With GGA-PBEsol, we obtain for SrAl2B2O7 in R32 an atomic volume of 14.0 Å^3/atom. In the lab, it shows a volume of 13.84 Å³/atom (diffraction).
Calculations on BAl3As3Sb in No. 46 with PBE+D3(BJ) yield an atomic volume of 21.8 Å^3/atom.